Calculated properties

CrMoO6 in P4212 / MACE-MPA-0 (machine-learned potential) / lowest optical phonon at the zone centre (negative if imaginary): -353.1 cm⁻¹
tetragonal AgAlH$_{4}$ in I4$_{1}$/a, lattice parameters set to NaAlH$_{4}$ values / PET-MAD-S 1.6 (machine-learned potential) / lowest optical phonon at the zone centre (negative if imaginary): -98.95 cm⁻¹
CsCl-type MgPd in Pm-3m, +3% uniaxial strain along [001] / PET-MAD-S 1.6 (machine-learned potential) / lowest optical phonon at the zone centre (negative if imaginary): 235.8 cm⁻¹
CdI2-type HfS$_{2}$, +2% equibiaxial strain in (0001) / PBE+D3(BJ) / lowest optical phonon at the zone centre (negative if imaginary): 146.9 cm⁻¹ / mean electronic relative permittivity: 8.523 / long-wavelength refractive index (mean over directions): 2.919 [experiment: unstrained HfS2 (P-3m1): electronic permittivity = 6.3 (in the basal plane, FTIR micro-reflectance), refractive index = 2.49]